DFT results

compound, space group, system, method, remark, result, observed
CoCu₂Ni₃ (110) surface, P4mm, 7.0 Å thick film, LDA, doubtful, spin polarisation of the electronic states near the Fermi level -66.54 %, -
MnAu2Ag6, C2/m, -, LDA, doubtful, spin polarisation of the electronic states near the Fermi level -22.17 %, -
CuNi, P6₃/mmc, "neutral antisite Cu on the Ni sublattice, 36-atom host supercell", r2SCAN+rVV10, -, spin polarisation of the electronic states near the Fermi level -40.86 %; maximum atom-resolved spin moment 0.352 μ_B, -
CoFeNi₄ (110) surface, Pmm2, 6.0 Å thick film, PBEsol, doubtful, spin polarisation of the electronic states near the Fermi level -68.53 %, -
Cr3GaC, Cmcm, "neutral Ga vacancy, 30-atom cell", optPBE-vdW, doubtful, spin polarisation of the electronic states near the Fermi level 5.82 %; total magnetic moment per cell 3.34 μ_B; maximum atom-resolved spin moment 1.122 μ_B, -
HoMgSn (100) surface, I4/mmm, 4.4 Å thick film, PBEsol, -, spin polarisation of the electronic states near the Fermi level -75.62 %; maximum atom-resolved spin moment 3.422 μ_B, -
Mn₃Ti₂W, P4/mmm, -, MS0, -, spin polarisation of the electronic states near the Fermi level -9.83 %; maximum atom-resolved spin moment 0.179 μ_B, -
NaSrRu2O6, Pmc21, "neutral Sr-on-Na antisite, 40-atom cell", r2SCAN, doubtful, spin polarisation of the electronic states near the Fermi level -59.42 %, -
LiTl2TiCl6, R-3, -, MS-B86bl, -, spin polarisation of the electronic states near the Fermi level 100 %; maximum atom-resolved spin moment 0.917 μ_B, -
Ni3Au4, I4/mmm, "Ga substituting for Au (13-fold site), 1 in 20", PBEsol, doubtful, spin polarisation of the electronic states near the Fermi level -20.92 %, -
Fe₂GeLa₂Si, P4mm, "neutral antisite Fe on the Ge sublattice, 24-atom host supercell", r2SCAN+rVV10, -, spin polarisation of the electronic states near the Fermi level -44.74 %; maximum atom-resolved spin moment 2.817 μ_B, -
Cu₅Ni₃Pt₂, P6̄m2, "substitutional Au on the Ni site (site 2 of 2), 16.7% Au doping", r2SCAN, doubtful, spin polarisation of the electronic states near the Fermi level -31.97 %; total magnetic moment per cell 1.346 μ_B, -
clinopyroxene CaFeGe₂O₆, -, -, r2SCAN, -, spin polarisation of the electronic states near the Fermi level -94.58 %; maximum atom-resolved spin moment 3.680 μ_B, "ordered moment = 4.4 μB (for Fe, 4 K, neutron powder diffraction)"
Co₄Sc₃Ta, P4/mmm, "substitutional Ru on the Co site (8-fold site), 1 out of 16", PBEsol, -, spin polarisation of the electronic states near the Fermi level 8.00 %, -
full-Heusler MnRu₂Sn (110) surface, -, 6.5 Å thick film, HSE06, not the ground state; doubtful, spin polarisation of the electronic states near the Fermi level 32.53 %, -
AgAu₄Mn (101) surface, P4/mmm, 12.5 Å thick film, r2SCAN, not the ground state; doubtful, spin polarisation of the electronic states near the Fermi level -9.00 %, -
CCr₂La₂Si₂ (100) surface, I4/mmm, 6.0 Å thick film, PBEsol, -, spin polarisation of the electronic states near the Fermi level 4.91 %; maximum atom-resolved spin moment 1.465 μ_B, -
Rb2VCl5Br, I4mm, -, r2SCAN, -, spin polarisation of the electronic states near the Fermi level 99.29 %, -
Co₇Ge₆Hf₄, Im3̄m, "substitutional W on the Hf site, 1 out of 8", HISS, -, spin polarisation of the electronic states near the Fermi level 72.28 %; total magnetic moment per cell 16.04 μ_B; maximum atom-resolved spin moment 1.489 μ_B, -
CoSe, P-3m1, "neutral Se vacancy, 36-atom cell", r2SCAN, doubtful, spin polarisation of the electronic states near the Fermi level -22.73 %; maximum atom-resolved spin moment 2.135 μ_B, -
F₆MgV, R3̄, "substitutional O on the F site, 1 out of 24", r2SCAN, doubtful, spin polarisation of the electronic states near the Fermi level 72.69 %, -
iron, I4/mmm, -, PBEsol, doubtful, spin polarisation of the electronic states near the Fermi level -0.63 %, -
Al₂ScSi₂, P3̄m1, "substitutional Mn on the Sc site, 16.7% Mn doping", HSE06, -, spin polarisation of the electronic states near the Fermi level -4.61 %; total magnetic moment per cell 4.418 μ_B; maximum atom-resolved spin moment 4.476 μ_B, -
Ti5CrRh4, P4/mmm, "(110) surface, 6.3 Å film", r2SCAN, -, spin polarisation of the electronic states near the Fermi level 7.88 %; maximum atom-resolved spin moment 3.498 μ_B, -
Cu₃Ni₂Rh₃, Amm2, -, PBEsol, -, spin polarisation of the electronic states near the Fermi level -7.56 %; maximum atom-resolved spin moment 0.241 μ_B; excess enthalpy over a mechanical mixture of Cmmm Rh₃Ni₅ and Cmmm Rh₃Cu₅ 29.23 meV per atom, -
Co₃FeSc₄ (100) surface, I4/mmm, 8.7 Å thick film, r2SCAN, doubtful, spin polarisation of the electronic states near the Fermi level -39.26 %, -
CrRu₅Si₄, P4/mmm, "neutral Cr vacancy defect, 40-atom host supercell", PBEsol, not the ground state, spin polarisation of the electronic states near the Fermi level 23.04 %; total magnetic moment per cell 3.965 μ_B; maximum atom-resolved spin moment 1.454 μ_B, -
CoHf₂N₂ (001) surface, I4/mmm, 5.8 Å thick film, r2SCAN, doubtful, spin polarisation of the electronic states near the Fermi level 86.73 %, -
Fe4Co3, R-3m, "(0001) surface, 5.7 Å film", r2SCAN+rVV10, doubtful, spin polarisation of the electronic states near the Fermi level -1.45 %, -
Mg₂Ru₂Sn, -, "thin film exposing the (100) face, ~10 Å thick, indexed on the ordered crystal's axes, outermost Mg replaced by Zn", r2SCAN, -, spin polarisation of the electronic states near the Fermi level 4.85 %; maximum atom-resolved spin moment 1.342 μ_B, -
CuF₆Fr₂, Fm3̄m, -, PBEsol, -, spin polarisation of the electronic states near the Fermi level 82.92 %; maximum atom-resolved spin moment 0.498 μ_B, -
Mn₄NbZr, P3̄m1, -, HISS, -, spin polarisation of the electronic states near the Fermi level 2.55 %; maximum atom-resolved spin moment 4.506 μ_B, -